Benchmark for C3H5N9 (P-1)

Volume
- calculated, PET-MAD-S 1.6+D3(BJ) (machine-learned potential): 9.639 Å³/atom
- calculated, r²SCAN+rVV10: 9.43 Å³/atom
- calculated, r²SCAN+D3(BJ): 9.579 Å³/atom
- calculated, rVV10: 9.692 Å³/atom
- calculated, PET-OMAD-S+D3(BJ) (machine-learned potential): 9.498 Å³/atom
- calculated, r²SCAN+D3(BJ)-ATM: 9.693 Å³/atom
- calculated, PET-OMat-S+D3(BJ) (machine-learned potential): 9.899 Å³/atom
- calculated, HSE06+D3: 9.833 Å³/atom
- experiment: 9.92 Å³/atom (150 K, diffraction)